Calculated properties

[r²SCAN+rVV10] NaZnPO4 [P21/c], (010) surface: IP = 6.42 eV
[r2SCAN] Ir2MnTi [P4/mmm]: volume = 14.3 A^3/atom
[r²SCAN+rVV10] TaCoSi [Pnma]: formation energy from the elements = -0.69 eV per atom
[r2SCAN] Al3CeNi2 [P6/mmm]: calculated bandgap energy = 0.00 eV [experimental value: band gap = 0 eV (metallic, no gap)]
[r2SCAN] Y5Pt2Bi [I4/mcm]: modulus of rigidity = 24 GPa, Young's modulus = 64 GPa
[PBEsol] GeSc5Te4 [I4/m]: modulus of rigidity = 37 GPa, Young's modulus = 95 GPa
[r2SCAN] CdCu2S2SiTe2 [C2]: formation energy from the elements = -0.40 eV per atom
[r2SCAN] LaPr3 [I4/mmm]: formation energy from the elements = 0.01 eV per atom